Computed values

| Compound | Space group | measured | Functional | Volume [Å³/atom] |
|---|---|---|---|---|
| YSiB | P63/mmc | - | DFT-r2SCAN | 15 |
| Zn4Au3Rb | P4/mmm | - | DFT-r2SCAN | 21 |
| Ir2PaYGe4 | Immm | - | DFT-PBEsol | 19 |
| InPd2Sr2 | C2/c | volume 25.54 Å³/atom (diffraction) | r²SCAN+rVV10 | 25 |
| Pd2SrGe | P63/mmc | - | DFT-r2SCAN | 22 |
| CuY2RbSe4 | Cmcm | - | r²SCAN+rVV10 | 26 |
| spinel Sn2SiN4 | - | - | DFT-HSE06 | 11 |
| BaMgPb | P4/nmm | - | DFT-r2SCAN | 34 |